DFT results

According to HSE06 hybrid DFT, monoclinic TiLiNaO3 (#12) has a theoretical lowest direct bandgap of 4.89 eV.

According to DFT (PBE), cubic DyBa2SbO6 (#225) has an atomic volume of 15.4 A^3/atom. In experiments on DyBa2SbO6 (Fm-3m), the volume is 14.98 Å³/atom (diffraction).